Computed values

The Pb$_{\mathrm{Sb}}$ defect (site 2 of 2) in rhombohedral GeSb$_2$Te$_4$ in R3m, no. 160 (site fraction 1/8) was studied in r2SCAN meta-GGA (remark: doubtful: it includes the strain energy of another functional's geometry), where its energy of substitution equals -0.62 eV. Within SevenNet-0 (machine-learned potential), Ge substituting for Si in Na2CdSiO4 in C2221 (1 in 4) is found to have an energy of substitution of 3.33 eV. the rhombohedral C$_2$SiTi (11$\bar{2}$0) surface in R3m, no. 160 (9.5 Å thick) was studied in PET-MAD-S 1.6+D3(BJ) (machine-learned potential), where its surface energy σ equals 2.34 J/m^2. tetragonal GeS2 in I-42d was studied in DFT (PBE) (remark: doubtful: it includes the strain energy of another functional's geometry), where its heat of formation equals -0.31 eV atom⁻¹. Experiment gives GeS2 (P21/c) a formation enthalpy of -125 kJ/mol (at 298 K, by fluorine bomb calorimetry). Within PBE+D3, rock-salt RbF in Fm-3m is found to have a mean atomic volume of 23.1 Å3/atom. Measurements on it find a volume of 22.43 Å³/atom (diffraction). Within r²SCAN+rVV10, CoAl3 in P4/mmm is found to have a N(E) within ~0.4 eV of E$_F$ of 0.419 states/eV per atom. Within SevenNet-0+D3(BJ) (machine-learned potential), Bi4S3Se3 in C2/m is found to have a lowest q = 0 optical phonon frequency ν$_{opt}$ (minus sign if imaginary) of 31.74 cm⁻¹. The neutral Va$_{\mathrm{Mo}}$ defect (site 3 of 3) in trigonal Mo$_3$S$_6$Se$_2$Ta in P3m1, no. 156 (cell size N$_{atoms}$ = 36) was studied in PBE+D3(BJ), where its N(E) within ~0.4 eV of E$_F$ equals 0.394 states/eV per atom. Within SevenNet-0 (machine-learned potential), orthorhombic AsKMgO$_3$Zn$_3$ in Amm2, no. 38 is found to have a mean atomic volume of 18.0 Å3/atom. Within r2SCAN meta-GGA, trigonal hafnium tin oxide HfSn$_3$O$_8$ in P3m1, no. 156 is found to have a calculated band gap of 2.88 eV. HfZrO4 in Pban was studied in DFT (PBE), where its calculated band gap equals 4.26 eV. Within DFT (PBE), monoclinic magnesium lanthanum titanium oxide MgLa$_2$TiO$_6$ in P2$_1$/c, no. 14 is found to have a lattice parameter a of 5.580 Å, a b of 5.653 Å, a c lattice constant of 9.678 Å, a volumetric mass density of 5.932 g/cm³, a mean NN distance of 2.076 Å and a lattice angle β of the conventional cell of 125.1 deg. In experiments on it, a = 5.564 Å (powder XRD, on the paper's own axes). the ε-Fe (0001) surface (3.8 Å thick) was studied in DFT (PBEsol) (remark: doubtful), where its N(E) within ~0.2 eV of E$_F$ equals 1.915 states/eV per atom. The (100) surface of NaYZnN2 in I4mm (3.5 Å film) was studied in DFT (PBE), where its work function φ equals 2.01 eV. the cubic nickel silicide NiSi$_2$ (111) surface in Fm$\bar{3}$m, no. 225 (12.4 Å thick) was studied in RPBE, where its work function φ equals 4.40 eV. Experiment gives NiSi2 (Fm-3m) a work function of 5.03 eV. Within DFT (PBEsol), the (11-20) surface of HfTaCN in R3m (9.5 Å film) is found to have a surface energy σ of 3.18 J/m^2.